Q: What does DFT (r2SCAN) give for Au5 In1 Sb1 (space group No. 123)?
A: The Sb 5s PDOS per atom integrated over occupied states is 1.8, the EF-referenced center of mass of the occupied Sb 5s partial DOS is -9.43 eV, the Sb 5p PDOS per atom integrated over occupied states is 3.5 and the EF-referenced center of mass of the occupied Sb 5p partial DOS is -3.77 eV.

Q: What does r²SCAN+U shifted to the HSE06 gap give for Fe10OF19 (space group Amm2)?
A: The long-wavelength index of refraction is 1.61, the high-frequency relative permittivity is 2.61, the n at 589 nm is 1.66, the double refraction at long wavelengths is 0.065, the birefringence Δn at 589 nm is 0.100 and the energy at which direct absorption first reaches 1 per micrometre is 2.65 eV.

Q: What does DFT (r2SCAN) give for TiVPd (space group P4/nmm)?
A: The avg. Bader charge (Ti) is 1.23 e, the avg. Bader charge (V) is -0.22 e and the avg. Bader charge (Pd) is -1.01 e.

Task: estimate the DFT (r2SCAN) result for Ca1 Si3 Zn4 (space group No. 123).
Answer: Zn 3d PDOS per atom integrated over occupied states 10, EF-referenced center of mass of the occupied Zn 3d partial DOS -8.07 eV, Si 3p PDOS per atom integrated over occupied states 4.0 and EF-referenced center of mass of the occupied Si 3p partial DOS -3.68 eV

Task: estimate the hybrid DFT (HSE06) result for H6 K1 Mn1 Rb2 (space group No. 225).
Answer: calculated min. direct gap 2.37 eV

Q: What does hybrid DFT (HSE06) give for SRO (space group No. 194)?
A: The magnitude of the largest Ru magnetic moment within atomic spheres is 0.95 μ_B and the magnitude of the largest O magnetic moment within atomic spheres is 0.17 μ_B.
In experiments on SrRuO3 (Pnma), the ordered moment is 1.4 μB (for Ru, at a low temperature, by neutron diffraction, on a powder).

Task: estimate the r²SCAN+rVV10 result for Se2 Sn2 Te1 (space group No. 71).
Answer: unscreened plasma frequency 3.77 eV, rms Fermi velocity ⟨v_F²⟩^(1/2) 6.78 ×10⁵ m/s, bulk resistivity × electron mean free path 24.5 ×10⁻¹⁶ Ω m², ħω_p,min 3.10 eV, largest principal plasma frequency 4.49 eV and figure of merit ρλ along the optimal transport axis 18.0 ×10⁻¹⁶ Ω m²

Q: What does r²SCAN+U+rVV10 give for CrBrCl (space group Cm)?
A: The CBM effective mass is 1.80 m₀.